DFT results

HSE06 run on SrZnAsH (space group P3m1) finished: calculated Eg^dir = 2.13 eV
HSE06 run on Rb2CuAuBr6 (space group I4/mmm) finished: calculated Eg^dir = 0.78 eV
HSE06 run on CoBe4Al (space group F-43m) finished: calculated Eg^dir = 0.97 eV
HSE06 run on ordered Bi2Te1.5Se1.5 (space group P-3m1) finished: calculated Eg^dir = 0.76 eV
HSE06 run on SrCuScTe2Se (space group Cmcm) finished: calculated Eg^dir = 1.48 eV
r2SCAN+rVV10 run on scandium iodate (space group R-3) finished: calculated Eg^dir = 4.32 eV [expt.: Sc(IO3)3 (P63): band gap 4.52 eV (UV-vis-NIR optical absorption edge)]
HSE06 run on AlSiTe (space group R-3m) finished: calculated Eg^dir = 1.94 eV
HSE06 run on calcium arsenide (space group R-3c) finished: calculated Eg^dir = 1.89 eV
HSE06 run on BaMg4SiP2 (space group P4/mmm) finished: calculated Eg^dir = 0.94 eV
optB88-vdW run on lanthanum nitride (space group Pnma) finished: calculated Eg^dir = 0.13 eV
r²SCAN run on CsKCrO4 (space group P3m1) finished: calculated Eg^dir = 3.42 eV
HSEsol run on Cu2MgSiTe4 (space group I-42m) finished: calculated Eg^dir = 1.70 eV, mass density = 5.27 g/cm³, energy above the convex hull of competing phases = -2 meV/atom
HSE06 run on Na3ScO2(N3)2 (space group R-3m) finished: calculated Eg^dir = 5.32 eV, mass density = 2.55 g/cm³
HSE06 run on TlAlO3 (space group Pnma) finished: calculated Eg^dir = 2.21 eV, mass density = 9.07 g/cm³, energy above the convex hull of competing phases = 65 meV/atom
PBE run on Hf2TaVO6 (space group P-1) finished: calculated Eg^dir = 0.37 eV
r2SCAN+D4 run on N2S5O3 (space group P1), no spin finished: calculated Eg^dir = 1.74 eV
r2SCAN+rVV10 run on Cs2Ag2La2BrCl9 (space group C2) finished: calculated Eg^dir = 3.72 eV
HSE06 run on TlHg2ScF6 (space group Pmmm) finished: calculated Eg^dir = 3.23 eV
PBE run on CsBaNbO4 (space group P-3m1) finished: calculated Eg^dir = 4.38 eV
HSE06 run on PdIF (space group I4mm) finished: calculated Eg^dir = 1.33 eV
HSE06 run on Tl3PbCl5 (space group P41) finished: calculated Eg^dir = 3.93 eV
r²SCAN run on La2Ac2Ti3O12 (space group R-3) finished: calculated Eg^dir = 3.38 eV
HSE06 run on K4Hf5O12 (space group P-3m1) finished: calculated Eg^dir = 4.79 eV, calculated Eg (with SOC) = 4.79 eV, mass density = 6.82 g/cm³, energy above the convex hull of competing phases = -15 meV/atom
r²SCAN run on CsAs2F7 (space group P2/c) finished: calculated Eg^dir = 5.47 eV